With DFT-LDA, we obtain for Sn$_2$AuNi$_2$Cu [P$\bar{3}$m1] (remark: doubtful: it includes the strain energy of another functional's geometry) an enthalpy of formation of -0.08 eV/atom.
Calculations on LaOF [F$\bar{4}$3m] with BLYP yield an enthalpy of formation of -4.06 eV/atom. As measured, LaOF (R-3m) has a formation enthalpy of -1211 kJ/mol, or -4.184 eV/atom (powder, 298 K, oxide melt drop solution calorimetry).
With DFT (PBE), we obtain for Al$_2$ScBSb$_4$ [P3m1] an enthalpy of formation of 0.08 eV/atom.
With DFT-LDA, we obtain for ordered AgCl$_{0.5}$Br$_{0.5}$ [P3m1] (remark: doubtful: it includes the strain energy of another functional's geometry) an enthalpy of formation of -0.38 eV/atom.
With DFT (PBE), we obtain for Co$_2$NCl [P3m1] (remark: doubtful: it includes the strain energy of another functional's geometry) an enthalpy of formation of 0.10 eV/atom.
With MACE-MPA-0+D3(BJ) (machine-learned potential), we obtain for Li$_3$NO$_4$ [Pnma] an enthalpy of formation of -1.36 eV/atom.
Calculations on SmCo4C [P6/mmm] with DFT (PBE) yield an enthalpy of formation of -0.12 eV/atom.
With DFT-LDA, we obtain for ordered In$_{0.75}$Ga$_{0.25}$S [I$\bar{4}$2m] an enthalpy of formation of -0.55 eV/atom.
With DFT-LDA, we obtain for ordered Sc$_{0.25}$In$_{0.75}$N [Pm$\bar{3}$m] (remark: doubtful: it includes the strain energy of another functional's geometry) an enthalpy of formation of -0.55 eV/atom.
With DFT (PBE), we obtain for Pb2ZrRuO6 [P4/mmm] an enthalpy of formation of -1.65 eV/atom.
Calculations on Ti4NbN5 [C2/m] with PET-OMAD-S (machine-learned potential) yield an enthalpy of formation of -1.81 eV/atom.
Calculations on Ti$_2$GeO$_2$ [I$\bar{4}$m2] with PBE+D3(BJ) yield an enthalpy of formation of -1.60 eV/atom.
Calculations on HgMg$_2$SeTe$_2$ [I$\bar{4}$m2] with DFT (PBEsol) yield an enthalpy of formation of -0.70 eV/atom.
With DFT (PBE), we obtain for RbSe$_4$I [F$\bar{4}$3m] an enthalpy of formation of 0.13 eV/atom.
Calculations on HfGeO$_4$ [P$\bar{4}$m2] with SevenNet-l3i5 (machine-learned potential) yield an enthalpy of formation of -2.34 eV/atom.
Calculations on Al$_2$InP$_2$As [Imm2] with PET-OMAD-S (machine-learned potential) yield an enthalpy of formation of -0.41 eV/atom.
With MACE-MPA-0 (machine-learned potential), we obtain for B2 RuTi an enthalpy of formation of -0.77 eV/atom. Experiment gives it a formation enthalpy of -154 kJ/mol, or -0.798 eV per atom (by calorimetry).
Calculations on ordered WSe$_{0.5}$Te$_{1.5}$ [P3m1] with rev-vdW-DF2 yield an enthalpy of formation of -0.08 eV/atom.
Calculations on ordered In$_{0.8}$Ga$_{0.2}$Sb [R3m] with DFT-LDA (remark: doubtful: it includes the strain energy of another functional's geometry) yield an enthalpy of formation of -0.06 eV/atom.
With SevenNet-l3i5 (machine-learned potential), we obtain for TiO$_2$ [P3$_2$21] an enthalpy of formation of -3.01 eV/atom. Measurements on TiO2 (rutile, P42/mnm) find a formation enthalpy of -912 kJ/mol (298 K).
With DFT-LDA, we obtain for rutile HfO2 [P42/mnm] an enthalpy of formation of -4.07 eV/atom. In the lab, HfO2 (P21/c) shows a formation enthalpy of -1145 kJ/mol, or -3.955 eV/atom (298 K, Barin thermochemical tables).
With DFT (PBEsol), we obtain for Sc2InGaO6 [Cm] an enthalpy of formation of -2.65 eV/atom.
With DFT-LDA, we obtain for AuPtSi$_2$ [P2$_1$/m] (remark: doubtful: it includes the strain energy of another functional's geometry) an enthalpy of formation of -0.25 eV/atom.
Calculations on GaSc$_3$O$_6$ [R3] with RPBE (remark: doubtful: it includes the strain energy of another functional's geometry) yield an enthalpy of formation of -2.95 eV/atom.